Ga6Sr4O12Te [No. 217] (lattice parameters set to Sr4Al6O12Te values) was studied in PBEsol+D3(BJ), where its calculated VBM–CBM gap equals 2.4 eV.
Within r2SCAN, the chromium nickel oxide CrNiO3 [No. 148] is found to have a density of states within about 0.2 eV of the Fermi energy of 0.361 states/eV per atom and a largest local magnetic moment (spin contribution) of 1.789 μB.
Within SevenNet-l3i5 (machine-learned potential), Li2SrPbP2 [P-3m1] is found to have a G_VRH of 27.95 GPa, an E_VRH of 69.95 GPa, an elastic stiffness constant C11 of 89.42 GPa, an elastic stiffness constant C12 of 25.36 GPa, an elastic stiffness constant C13 of 31.77 GPa and an elastic stiffness constant C33 of 66.97 GPa.
hcp Cd (-2.25% uniaxial strain parallel to [11-20]) was studied in r2SCAN (remark: doubtful: the k-mesh, or the interpolation on it, may be too coarse), where its longest Cd bond length in the first coordination shell equals 3.493 Å and its average lateral strain equals 2.579 %.
GaSiIO6 [No. 149] was studied in r2SCAN+rVV10, where its average volume per atom equals 10 Å^3/atom.
the calcium telluride CaTe2 [No. 140] was studied in PBEsol, where its density of states within about 0.2 eV of the Fermi energy equals 0.195 states/eV per atom, its G_VRH equals 23.28 GPa, its E_VRH equals 58.75 GPa, its elastic stiffness constant C11 equals 70.68 GPa, its elastic stiffness constant C12 equals 50.44 GPa and its elastic stiffness constant C13 equals 19.89 GPa.
Within r2SCAN+rVV10, Cr2InB2 [Cmmm] (+3% uniaxial strain along [010]) is found to have a density of states within about 0.2 eV of the Fermi energy of 0.704 states/eV per atom.
Within LDA, the strontium rhodium arsenide SrRhAs [No. 194] (remark: without LO-TO splitting) is found to have a highest-frequency Γ mode without LO–TO splitting of 264 cm^-1.
Within PET-OMat-S+D3(BJ) (machine-learned potential), ordered Zr0.5Ti0.5S3 [No. 6] is found to have a lowest optical-branch frequency at the BZ center (negative for an imaginary mode) of 71.43 cm^-1.
Within AM05, TiHfGe2Si2 [No. 5] (remark: doubtful: it includes the strain energy of another functional's geometry) is found to have a formation energy of -0.6 eV atom⁻¹.
Al2B3N5 [No. 119] was studied in r2SCAN+D4, where its average volume per atom equals 8 Å^3/atom.
wurtzite GaN [P63mc] (+1.2% uniaxial strain along [11-20]) was studied in PET-OMat-S (machine-learned potential), where its average volume per atom equals 12 Å^3/atom. As measured, unstrained GaN (P63mc) has a volume of 11.52 Å³/atom (diffraction).
intermetallic La2AgCu [No. 225] was studied in MACE-MPA-0 (machine-learned potential), where its bulk modulus K equals 49 GPa.
Mo2ReS3Se2Te [No. 8] was studied in vdW-DF3-opt1, where its formation energy equals -0.6 eV atom⁻¹.
the magnesium mercury zinc selenide MgHgZn3Se5 [No. 160] was studied in r2SCANh, where its calculated Eg (direct) equals 1.363 eV.
Within PBEsol, Hf2ZrTa3Mn6 [Cmmm] is found to have a density of states within about 0.4 eV of the Fermi energy of 0.857 states/eV per atom, a spin polarization around the Fermi energy of -15.76 % and a largest local magnetic moment (spin contribution) of 0.266 μB.